Calculated properties

La3In2Ga in P-3m1, no. 164
functional: mBEEF
density of states within about 0.2 eV of the Fermi level: 0.545 states/eV per atom

BaBiO2I in I4mm, no. 107, +2.25% shear, axes [100] and [001]
functional: GLLB-SC
computed smallest direct gap: 4.092 eV

B20 NiSi in P213, -1% biaxial strain in the (001) plane
functional: DFT-r2SCAN
lowest optical phonon at the zone centre (negative if imaginary): 108.2 cm⁻¹

L21 ScCu2Al
functional: DFT-PBEsol
remark: without LO-TO splitting
highest zone-center phonon: 288 cm⁻¹

LiInF4 in Cmmm, no. 65
functional: HSE06+BSE
binding energy of the lowest direct exciton: 1.602 eV
energy of the lowest bright exciton: 5.241 eV
refractive index at 589 nm with excitons: 1.564

ZrS2 in R-3m, no. 166, (0001)-plane biaxial strain: +3%
functional: rev-vdW-DF2
computed smallest direct gap: 1.275 eV

Ca3Cu2O5 in Immm, no. 71
functional: MACE-MPA-0 (machine-learned potential)
volume: 12.6 Å³ per atom

CuPt-ordered InAlP2 in R3m, -3% biaxial strain in the (0001) plane, other dimensions held
functional: DFT-HSE06
computed band gap: 1.77 eV
experiment: Al0.5In0.5P (alloy, F-43m): smallest direct gap = 2.61 eV (film, 6e+17 carriers per cm³, p-type cladding layer in laser structure, photoreflectance)

BaZn2Al3 in P6/mmm, no. 191
functional: PET-OMAD-S (machine-learned potential)
lowest optical phonon at the zone centre (negative if imaginary): 96.78 cm⁻¹

RbHS in P21/m, no. 11
functional: DFT-r2SCAN
lowest optical phonon at the zone centre (negative if imaginary): 35.71 cm⁻¹
mean electronic relative permittivity: 2.647
long-wavelength refractive index (mean over directions): 1.627

Ag2ZnSiO4 in I-42m
functional: r2SCAN+rVV10
volume: 12.6 Å³ per atom
experiment: Ag2ZnSiO4 (Pc): volume = 12.98 Å³/atom (diffraction)

ZrNb in P4/nmm, no. 129
functional: HSE03
density of states within about 0.2 eV of the Fermi level: 1.197 states/eV per atom
mean Fermi velocity: 4.079 10⁵ m/s

Zr6GaSi in Pm-3, no. 200, in the unit cell of Nb6GaSi
functional: HISS
density of states within about 0.2 eV of the Fermi level: 0.907 states/eV per atom

Sn3PbO8 in Pm, no. 6
functional: SevenNet-0 (machine-learned potential)
bulk modulus: 98 GPa

La3As2Bi in P-3m1
functional: PBEsol+U+SOC
density of states within about 0.2 eV of the Fermi level: 0.248 states/eV per atom

Be4SO3 in Amm2, no. 38, (001) in-plane biaxial strain of +2%, no out-of-plane cell relaxation
functional: r2SCAN+D3(BJ)
lowest optical phonon at the zone centre (negative if imaginary): 146.0 cm⁻¹
mean electronic relative permittivity: 3.625
long-wavelength refractive index (mean over directions): 1.904

YHfSb in I4/mmm
functional: DFT-HSE06
volume: 24.9 Å³ per atom

HfHgTe2 in P3m1
functional: PET-OMat-S (machine-learned potential)
volume: 36.9 Å³ per atom

CsClF6 in R-3m
functional: HISS
remark: doubtful
electron effective mass: 2.08 electron masses

ZnHgPb2O6 in R3, no. 146
functional: DFT (LDA)
volume: 13.0 Å³ per atom

LuTiAl6 in P4/mmm, no. 123
functional: PBEsol+DMFT
largest lasting moment of a d shell in the paramagnet: 0.159 μB
largest instantaneous moment of a d shell: 1.653 μB
mass enhancement of the quasiparticles: 1.079

Ag2Cu3 in R-3m, no. 166
functional: EAM (force field)
elastic constant C44: 23.27 GPa
Poisson's ratio (Hill average): 0.368
longitudinal speed of sound in a polycrystal: 4.196 km/s
transverse speed of sound in a polycrystal: 1.919 km/s
elastic Debye temperature: 259.2 K

PbO2 in I4/m, no. 87, -4.5% [110] uniaxial strain
functional: r2SCAN+rVV10
energy relative to the unstrained cell: 2.086 meV/atom
uniaxial stress, positive in tension: -1.249 GPa

PtAgGa6 in P-6m2, no. 187
functional: DFT-r2SCAN
remark: doubtful: it relaxed to a cell whose proportions differ from the given one's by over 8%
formation energy: 0.04 eV per atom